{"formula": "Pd₈Co₂PtFe", "sg": "Pm, No. 6", "xc": "MACE-MPA-0 (machine-learned potential)", "bulk modulus [GPa]": 173}
{"formula": "InBiV2O8", "sg": "I-4", "case": "1 + 1 superlattice", "xc": "SevenNet-0+D3(BJ) (machine-learned potential)", "bulk modulus [GPa]": 139}
{"formula": "Ca2AuO3", "sg": "C2/m", "xc": "SevenNet-l3i5 (machine-learned potential)", "bulk modulus [GPa]": 81}
{"formula": "SnAgCuMgTe₄", "sg": "P2, No. 3", "case": "(2,2) superlattice", "xc": "PET-MAD-S 1.6 (machine-learned potential)", "bulk modulus [GPa]": 43}
{"formula": "AlLaTeSe", "sg": "Pm, No. 6", "case": "(3,3) superlattice", "xc": "r²SCAN", "bulk modulus [GPa]": 54}
{"formula": "CuHg2GaS4", "sg": "I-42m", "xc": "SevenNet-0 (machine-learned potential)", "bulk modulus [GPa]": 59}
{"formula": "Y₂La₂PTeSe₂", "sg": "Pm, No. 6", "case": "(1,1) superlattice", "xc": "MACE-MPA-0 (machine-learned potential)", "bulk modulus [GPa]": 66}
{"formula": "LuCa₂GeN", "sg": "P4/mmm, No. 123", "xc": "GGA-PBEsol", "bulk modulus [GPa]": 78}
{"formula": "PbSi5", "sg": "P21/m", "xc": "PET-OMat-S (machine-learned potential)", "bulk modulus [GPa]": 68}
{"formula": "Ac₂H₂ClFI₂", "sg": "R3m, No. 160", "case": "(1,1) superlattice", "xc": "rVV10", "bulk modulus [GPa]": 35}
{"formula": "Zr₈TeSe₂S", "sg": "Cm, No. 8", "case": "(1,1) superlattice", "xc": "SevenNet-0 (machine-learned potential)", "bulk modulus [GPa]": 112}
{"formula": "PtPdV", "sg": "Pmmm, No. 47", "case": "(1,1) superlattice", "xc": "r²SCAN", "bulk modulus [GPa]": 242}
{"formula": "Sn₂AuCuCa", "sg": "P2/m, No. 10", "case": "(1,1) superlattice", "xc": "PET-MAD-S 1.6 (machine-learned potential)", "bulk modulus [GPa]": 68}
{"formula": "AlZnAu₂Sc₄", "sg": "R3̄m, No. 166", "xc": "MACE-MPA-0 (machine-learned potential)", "bulk modulus [GPa]": 79}
{"formula": "Sb₂As₅P₅", "sg": "Pm, No. 6", "case": "(1,1) superlattice", "xc": "PET-OMAD-S (machine-learned potential)", "bulk modulus [GPa]": 38}
{"formula": "RhCoBaAsP", "sg": "C222, No. 21", "case": "(1,1) superlattice", "xc": "PET-OMat-S (machine-learned potential)", "bulk modulus [GPa]": 66}
{"formula": "Ga4PN2Sb", "sg": "I-4", "xc": "MACE-MPA-0 (machine-learned potential)", "bulk modulus [GPa]": 65}
{"formula": "NbAsP", "sg": "P2/m, No. 10", "case": "(1,1) superlattice", "xc": "PET-MAD-S 1.6 (machine-learned potential)", "bulk modulus [GPa]": 117}
{"formula": "Ni₂TiSiGe", "sg": "I4mm, No. 107", "case": "(1,1) superlattice", "xc": "MACE-MPA-0 (machine-learned potential)", "bulk modulus [GPa]": 171}
{"formula": "Ni₂BC", "sg": "Amm2, No. 38", "case": "(1,1) superlattice", "xc": "r²SCAN", "bulk modulus [GPa]": 256}
{"formula": "ordered Zn₀.₅Cd₀.₅Se", "sg": "R3m, No. 160", "case": "(2,2) superlattice", "xc": "PET-MAD-S 1.6 (machine-learned potential)", "bulk modulus [GPa]": 53}
{"formula": "Pt₆CoFe", "sg": "Fm3̄m, No. 225", "case": "(1,1) superlattice", "xc": "EAM (force field)", "bulk modulus [GPa]": 279}
{"formula": "AlB2-type TaB₂", "sg": "P6/mmm, No. 191", "xc": "GGA-PBEsol", "bulk modulus [GPa]": 319, "expt.": "bulk modulus = 336.3 GPa (AlB2-type hexagonal, powder, equation of state from high-pressure X-ray diffraction)"}
{"formula": "Tl2Al2P2SbAs", "sg": "Pmm2", "case": "1 + 1 superlattice", "xc": "PET-OMat-S+D3(BJ) (machine-learned potential)", "bulk modulus [GPa]": 57}